In experiments on CsHSO4 (P21/c), the volume is 16.35 Å³/atom (diffraction). Calculations on monoclinic cesium hydrogen sulfate (CsHSO4) (space group P2_1) with r2SCAN+rVV10 yield a mean atomic volume of 16 Å3/atom. Calculations on rhombohedral ScRhO3 (space group R-3) (spin polarization neglected) with r2SCAN yield a ρ of 5.84 g/cm³ and an E_coh of 5.91 eV per atom. Calculations on La3Cu3Sb4 (space group I-43d) with r2SCAN+rVV10 yield a ρ of 7.63 g/cm³, an energy above the lowest-energy combination of other phases of -17 meV atom⁻¹ and an E_coh of 4.59 eV per atom. With r2SCAN, we obtain for orthorhombic NbIrSi (space group Pnma) a shear modulus G of 134 GPa and a modulus of elasticity in tension of 343 GPa. Calculations on Mn2Ni2GeTe (space group P-4m2) with r2SCAN yield a net spin moment of 1.3 μB/atom. Calculations on NaAlO2 (space group I-42d) with HSE06 yield a computed bandgap energy of 5.9 eV. With r2SCAN+U, we obtain for Cs3Co2O5 (space group Cm) a ρ of 4.86 g/cm³ and an energy above the lowest-energy combination of other phases of 33 meV atom⁻¹. With r2SCAN, we obtain for hexagonal ScCo3B2 (space group P6/mmm) a ρ of 6.68 g/cm³ and a N(EF) of 0.349 per eV per atom. Calculations on cubic KEuW2O6 (space group Fm-3m) with r2SCAN yield a ΔEf of -2.5 eV per atom. Calculations on cubic Mg3In2Si3O12 (space group Ia-3d) with HSE06 yield a computed bandgap energy of 5.3 eV. Calculations on monoclinic CrTi2F9 (space group C2) with r2SCAN+U+rVV10 yield a largest atom-resolved magnetic moment of 2.37 μ_B, a magnetisation μ0M of 0.07 T and an energy of the lowest non-ferromagnetic order relative to the ferromagnetic state of -19 meV per magnetic atom. Calculations on monoclinic KNaCoO3 (space group P2_1) with HSE06 yield a largest atom-resolved magnetic moment of 2.99 μ_B, a magnetisation μ0M of 0.00 T and an energy of the lowest non-ferromagnetic order relative to the ferromagnetic state of -188 meV per magnetic atom. With r2SCAN+rVV10, we obtain for orthorhombic Tl2CdTe2 (space group Ibam) a computed bandgap energy of 1.1 eV. With HSE06, we obtain for cubic Ag3TaS4 (space group I-43m) a computed bandgap energy of 1.9 eV. With PBE, we obtain for MgPa2O6 (space group P42/mnm) a ΔEf of -3.4 eV per atom. With PBE, we obtain for A-site-ordered perovskite LaMn3Cr4O12 a net spin moment of 0.0 μB/atom. Experimentally, ScB2 (P6/mmm) has a volume of 10.08 Å³/atom (diffraction). With r2SCAN, we obtain for AlB2-type scandium diboride (space group P6/mmm) a mean atomic volume of 10 Å3/atom. In experiments on MgCr2O4 (Fd-3m), the band gap is 3.1 eV (nanostructure). With r2SCAN+U, we obtain for CaTi2O4-type magnesium chromite a computed smallest direct gap of 2.99 eV. With r2SCAN, we obtain for hexagonal SrAlSn (space group P6_3/mmc) a mean atomic volume of 29 Å3/atom. As measured, LiMnO2 (Pmmn) has a formation enthalpy of -839.4 kJ/mol (powder, 300 K). Calculations on LiMnO2 (space group P1) with r2SCAN yield a ΔEf of -2.2 eV per atom. With PBE0, we obtain for cubic KAtF6 (space group Fm-3m) a computed bandgap energy of 7.3 eV. When LiBaF3 (Pm-3m) is measured, the band gap is 9.8 eV. With HSE06, we obtain for inverse perovskite lithium barium fluoride a computed bandgap energy of 8.8 eV. When Mn2O3 (phase not stated) is measured, the density is 4810 kg/m³. With r2SCAN+U, we obtain for Mn2O3 (space group C2/c) a ρ of 5.06 g/cm³. With HSEsol, we obtain for SnTaSe2 (space group P63/mmc) a net spin moment of 0.0 μB/atom. With G0W0 from r2SCAN, we obtain for orthorhombic LiAuS (space group Cmme) (start: r²SCAN) a min. Eg^dir (G0W0, r2SCAN start) of 3.10 eV and a lowest direct bandgap relative to the fundamental bandgap (one-shot GW from r2SCAN) of 0.63 eV. Calculations on tetragonal AgZnMo2F16 (space group I4/m) with r2SCAN+U yield a computed bandgap energy of 0.0 eV. Calculations on monoclinic TlRhSnBr6 (space group C2) with HSE06 yield a computed smallest direct gap of 2.08 eV. Calculations on orthorhombic Cd3SnAs2Te2 (space group Pmc2_1) with HSE06 yield a computed bandgap energy of 0.5 eV. Experiment gives UGeSe (P4/nmm) a density of 9.86 g/cm³ (tetragonal, calculated from X-ray lattice parameters). Calculations on tetragonal UGeSe (space group P4/nmm) with PBE yield a ρ of 9.90 g/cm³, an energy above the lowest-energy combination of other phases of 27 meV atom⁻¹, an E_coh of 4.99 eV per atom and a N(EF) of 1.69 per eV per atom. Calculations on rhombohedral LuAuO2 (space group R-3m) with HSE06 yield a ΔEf of -2.3 eV per atom. With r2SCAN, we obtain for Mn6FeCuGe (space group Pmn21) a ΔEf of 0.0 eV per atom. With r2SCAN, we obtain for hexagonal Pa2CoP2 (space group P6_3/mmc) a shear modulus G of 73.1 GPa and a modulus of elasticity in tension of 190 GPa.